Simulation summary

Q: What does r2SCAN+D3(BJ) give for AsO [C2/c] (external pressure of 3 GPa)?
A: The electron band mass is 0.78 m0.

Q: What does LAK give for AlGaIn₂P₄ [#160] ((0001) biaxial strain, ε = +0.8%)?
A: The electron band mass is 0.18 m0.

Task: estimate the PBEsol result for CaC2N2S2 [C2/c] (remark: doubtful).
Answer: electron band mass 1.39 m0

Task: estimate the optB88-vdW result for TaF$_{5}$ [P4/n].
Answer: electron band mass 2.41 m0

Q: What does TASK give for TiAl$_{2}$BaO$_{6}$ [P4/mmm] (lattice fixed to that of BaAl$_{2}$HfO$_{6}$)?
A: The electron band mass is 1.27 m0.

Task: estimate the LDA result for C$_{8}$H$_{9}$IN$_{2}$O$_{3}$ [P$\bar{1}$] (remark: doubtful).
Answer: electron band mass 3.60 m0

Q: What does PBEsol+U+SOC give for C$_{4}$H$_{12}$CuN$_{2}$O$_{4}$ [P2$_{1}$/c] (external pressure of 2 GPa) (remark: doubtful)?
A: The electron band mass is 4.58 m0.

Task: estimate the r²SCAN result for Zr$_{4}$Sr$_{3}$BaO$_{12}$ [P$\bar{4}$2m] (under biaxial strain of +0.5% in the (001) plane).
Answer: electron band mass 0.66 m0

Q: What does r²SCAN give for Sn$_{3}$Ba$_{8}$GeP$_{8}$ [P1] (under biaxial strain of -1.6% in the (001) plane)?
A: The electron band mass is 0.55 m0.

Task: estimate the optB88-vdW result for C₇H₄BrNS [#4] (under 1.5 GPa).
Answer: electron band mass 2.02 m0

Q: What does PBEsol give for Bi$_{2}$Ca$_{5}$O$_{2}$ [P4/mmm]?
A: The electron band mass is 0.16 m0.

Q: What does rVV10 give for C$_{4}$H$_{4}$TlI$_{3}$N$_{2}$ [P$\bar{1}$] ([010] axis strained uniaxially by +1.5%) (remark: doubtful)?
A: The electron band mass is 1.57 m0.

Task: estimate the PBEsol result for KVCl6 [F-43m] (-1% uniaxial strain along [111]) (remark: doubtful).
Answer: electron band mass 1.51 m0

Task: estimate the LDA result for CH$_{3}$N$_{3}$O$_{2}$S [P$\bar{1}$] ([001] axis strained uniaxially by +3%).
Answer: electron band mass 7.34 m0

Q: What does PBEsol give for TiZr$_{3}$Mg$_{4}$O$_{12}$ [P4/mmm] (external pressure of 2 GPa)?
A: The electron band mass is 0.27 m0.

Q: What does OFR2 give for Sb$_{2}$SnTeSe$_{4}$ [P1] (remark: doubtful)?
A: The electron band mass is 0.87 m0.

Q: What does r²SCAN give for RhAuO$_{2}$ [P6$_{3}$/mmc]?
A: The electron band mass is 0.55 m0.

Task: estimate the LDA result for SnCl$_{3}$Br [Pmn2$_{1}$] (external pressure of 1 GPa).
Answer: electron band mass 0.70 m0

Q: What does PBEsol give for Mo$_{2}$PbAg$_{2}$O$_{8}$ [R$\bar{3}$m] (remark: doubtful)?
A: The electron band mass is 1.38 m0.

Q: What does r²SCAN give for γ-Ge3N4 [Fd-3m] (-2.4% biaxial strain in the (110) plane, other dimensions held)?
A: The electron band mass is 0.35 m0.

Task: estimate the TASK result for Si2H7N3O2 [P-1] (remark: doubtful).
Answer: electron band mass 4.82 m0

Q: What does r2SCAN+rVV10 give for SnCdSeTe [P6$_{3}$mc]?
A: The electron band mass is 0.13 m0.

Task: estimate the r²SCAN result for NaKFrSb [P$\bar{3}$m1].
Answer: electron band mass 0.14 m0

Q: What does r²SCAN give for a 2D form of Sn$_{3}$S$_{4}$Se$_{2}$ (strained +3% along both in-plane axes) (remark: doubtful)?
A: The electron band mass is 0.38 m0.

Task: estimate the rMGGAC result for NbTaSr$_{4}$Li$_{6}$N$_{8}$ [C2].
Answer: electron band mass 0.98 m0

Q: What does TASK give for wurtzite ZnS?
A: The electron band mass is 0.24 m0.
In the lab, ZnS (P63mc) shows an electron mass of 0.28 m_e (experimental value quoted from Madelung's 1992 compilation).

Q: What does HSE06+D3 give for S [Cmcm] (external pressure of 3 GPa)?
A: The electron band mass is 0.25 m0.

Q: What does AM05 give for Zn$_{2}$Sc$_{2}$O$_{5}$ [P$\bar{3}$m1]?
A: The electron band mass is 0.45 m0.

Q: What does MVS give for ScCaNaF$_{6}$ [P3] (remark: doubtful)?
A: The electron band mass is 5.48 m0.

Q: What does r²SCAN give for Li2CdSTe [P3m1] (+3% biaxial strain in the (0001) plane)?
A: The electron band mass is 0.18 m0.

Q: What does optPBE-vdW give for CaOF [C2/m]?
A: The electron band mass is 1.58 m0.

Task: estimate the HSE06 result for GeC [P3m1].
Answer: electron band mass 0.44 m0